BaSnCSe in #160, 2 GPa | DFT-PBEsol | mean carrier speed at the Fermi energy: 2.217 10⁵ m/s
ordered AlAs0.5P0.5 in #160 | DFT-PBEsol | hole effective mass m_h* harmonically averaged over directions: 0.277 m0 | modulus of rigidity (Hill average): 42.31 GPa | VRH Young's modulus: 107.7 GPa | elastic constant C11: 143.9 GPa | elastic constant C12: 51.33 GPa
zinc telluride | DFT (LDA) | bulk modulus: 55 GPa [lab value: bulk modulus 51 GPa]
Li2PtSb in #216 | DFT (r2SCAN) | calculated bandgap energy: 0.00 eV
InAl3As4 in Amm2, -1.5% biaxial strain in the (010) plane | DFT (r2SCAN) | atomic volume: 23.7 Å³ per atom
InAlAsSb in #156 | DFT (LDA) | lowest optical-branch frequency at the BZ center (negative for an imaginary mode): 41.83 1/cm
L12-ordered Fe3Pt | DFT (r2SCAN) | ΔE_f: -0.16 eV/atom
GeSi2O6 in #21 | PW91 (remark: doubtful: it includes the strain energy of another functional's geometry) | ΔE_f: -2.42 eV/atom
In2GeSiO7 in #8, +1% (010) biaxial strain | DFT (r2SCAN) | effective mass of electrons: 0.32 m0
Nb4Ni3P8 in P-4m2 | BLYP (remark: doubtful: it includes the strain energy of another functional's geometry) | ΔE_f: -0.42 eV/atom
SnCu in P4/mmm | DFT-PBE | D_calc: 7.928 g/cm³ | average nearest-neighbor distance: 2.929 angstrom | unit-cell edge length a: 3.214 angstrom | cell length c: 3.695 angstrom | mean distance between the tin site and the 12 closest atoms: 3.024 angstrom
Zr3Si5C8 in #81, biaxially strained by +1.5% in the (100) plane, cell otherwise fixed | HSE06@PBE | calculated E_g (direct): 1.201 eV
BaFe2S3 in #63 | DFT (LDA) | D_calc: 5.243 g/cm³ | average nearest-neighbor distance: 2.286 angstrom | unit-cell edge length a: 8.480 angstrom | lattice constant b: 10.20 angstrom | cell length c: 5.056 angstrom | average distance from the S site to its first coordination shell: 2.116 angstrom
4H-silicon carbide, -3% (0001) biaxial strain | DFT-PBE | unit-cell edge length a: 3.001 angstrom | cell length c: 10.19 angstrom | D_calc: 3.351 g/cm³ | average nearest-neighbor distance: 1.853 angstrom | smallest first-neighbour distance of carbon: 1.852 angstrom | longest C–X distance (X = first-shell neighbor): 1.895 angstrom [lab value: unstrained SiC (4-layer polytype, P63mc): density 3.18 g/cm³ (ceramic, sintered, mixed 4H/6H, powder with 0.38 wt% O); unstrained SiC (4H, P63mc): a = 3.08 Å (may contain about 1 at% Al, X-ray diffraction)]
BaCaSn2O6 in #123 | rigid-ion Morse (force field) (remark: without LO-TO splitting) | top zone-centre optical mode: 790 1/cm
InGa2P2As in I-4m2 | PET-OMat-S (machine-learned potential) | lowest optical-branch frequency at the BZ center (negative for an imaginary mode): 67.17 1/cm